crystal, space group, system, theory, remark, highest zone-center phonon frequency [cm⁻¹], experiment
In2Si2O7, C2/m, +2% uniaxial strain along [001], DFT (PBEsol), without LO-TO splitting, 1114, unstrained In2Si2O7 (C2/m): highest zone-centre phonon 1175 cm⁻¹ (infrared spectroscopy)
InGa2Al2P5, I-4m2, on the lattice of InGa2Al2As5, DFT (PBEsol), without LO-TO splitting, 396, -
tetragonal YCuAl5, P4/mmm, -, DFT (PBEsol), without LO-TO splitting, 337, -
hexagonal Rb2Ga2SiGe, P-6m2, biaxially strained by +2% in the (0001) plane, DFT-LDA, without LO-TO splitting, 327, -
tetragonal Al4AsSb3, P-4m2, -, PET-MAD-S 1.6 (machine-learned potential), without LO-TO splitting, 350, -
cubic BeZn3S4, P-43m, -, DFT (PBEsol), without LO-TO splitting, 510, -
tetragonal Mg4PdIn, I422, -, HSE06 hybrid DFT, without LO-TO splitting, 265, -
trigonal Pb2GeSn, P3m1, -, r2SCAN meta-GGA, without LO-TO splitting, 176, -
trigonal SnGeSi, P-3m1, -, DFT (PBEsol), without LO-TO splitting, 407, -
Hf5Pt3, P-4m2, +2% uniaxial strain along [001], r2SCAN meta-GGA, without LO-TO splitting, 232, -
rhombohedral Ga2In2AlN5, R-3m, -, r2SCAN meta-GGA, without LO-TO splitting, 686, -
monoclinic YClBr2, C2/m, -, PET-MAD-S 1.6+D3(BJ) (machine-learned potential), without LO-TO splitting, 263, -
orthorhombic Al2B3As3Sb2, Imm2, P = 16 GPa, r2SCAN meta-GGA, without LO-TO splitting, 692, -
orthorhombic InAlPSb, Pmm2, keeping the InGaPSb lattice, DFT (PBEsol), without LO-TO splitting, 379, -
monoclinic Si2SnGe, Cc, uniaxial [001] strain of +1%, SevenNet-0 (machine-learned potential), without LO-TO splitting, 425, -
monoclinic Cu2Al2Te3S, C2, -, PET-OMat-S (machine-learned potential), without LO-TO splitting, 367, -
15R-SiC, R3m, +0.8% uniaxial strain along [11-20], SevenNet-l3i5 (machine-learned potential), without LO-TO splitting, 896, "unstrained SiC (15R, R3m): highest zone-centre phonon 965 cm⁻¹ (Raman)"
GaVO4, I-4, -, GAM, without LO-TO splitting, 921, -
tetragonal Ta2VC3, P4/mmm, -, PET-OMat-S (machine-learned potential), without LO-TO splitting, 747, -
TaCu2Al, P4/mmm, -, r2SCAN meta-GGA, without LO-TO splitting, 300, -
trigonal BaSi2, -, -, PET-OMAD-S (machine-learned potential), without LO-TO splitting, 413, "BaSi2 (orthorhombic, Pnma): highest zone-centre phonon 486 cm⁻¹ (film, Raman microscopy)"
hexagonal SrRhAs, P6_3/mmc, -, PET-OMat-S (machine-learned potential), without LO-TO splitting, 244, -
rhombohedral InBiTe2, R3m, -, DFT (PBEsol), without LO-TO splitting, 118, -
trigonal PbSi7, P3m1, -, r2SCAN meta-GGA, without LO-TO splitting, 486, -